At the PET-OMat-S (machine-learned potential) level, Zn3IrNi2La3 (space group #174) shows a polycrystalline shear wave velocity of 1.811 km s⁻¹ and a Θ_D (elastic) of 221.3 K. According to HSE06, tantalum disulphide (TaS2) (space group #136) has a volume per atom of 20.0 Å^3/atom. When TaS2 (Fmm2) is measured, the volume is 35.06 Å³/atom (diffraction). According to PBEsol, a neutral Ti_W center (next to 4 Ta, 3 Ti and 1 W) in W2TaTi (space group #164) (36-atom supercell) has a density of electronic states g(E) within roughly 0.4 eV on either side of the Fermi level of 1.061 states/eV per atom. At the HSE06 level, the (10-10) surface plane of InPt2Gd (space group #194) (film thickness 11.8 Å) (remark: doubtful: it includes the strain energy of another functional's geometry) shows a surface energy σ of 1.60 J/m². At the r2SCAN level, a neutral O_i center in SnCu4Mn (space group #8) (36-atom supercell, referenced to the pure elements) shows a formation energy of -0.58 eV. According to r2SCAN+D3(BJ), the (10-10) surface of Al2O3 (space group P63/mmc) (10.5 Å film) has a surface energy σ of 1.94 J/m². Experiment gives Al2O3 (phase not stated) a mean surface energy of 0.9 J/m². At the HSE06 level, a neutral Bi-on-Ca antisite in CaLa2CBi (space group P4/mmm) (30-atom cell) shows a density of electronic states g(E) within roughly 0.4 eV on either side of the Fermi level of 0.298 states/eV per atom. According to HSE12, a neutral Vac_O center in NpOS (space group #129) (24-atom supercell) has a net spin magnetic moment per cell of 25.99 μ_B and a maximum local spin moment of 2.764 μ_B. At the BEEF-vdW level, the (010) surface plane of Zn6MnMg (space group #38) (film thickness 8.3 Å) shows a work function Φ of 4.06 eV. At the HSE06 level, the (10-10) surface plane of Sn2Ru3Sc (space group #164) (film thickness 11.7 Å) shows a work function Φ of 3.89 eV. At the r2SCAN level, Te substituting for P in RbZnP (space group P-6m2) (1 in 12) (remark: doubtful) shows a substitution energy E_sub of 0.21 eV. According to PBEsol, a Rh_Al center in chalcopyrite silver aluminum ditelluride (substituted fraction x = 1/8) (remark: doubtful: the cell isn't fully relaxed) has a net spin magnetic moment per cell of 0.073 μ_B and a maximum local spin moment of 0.034 μ_B.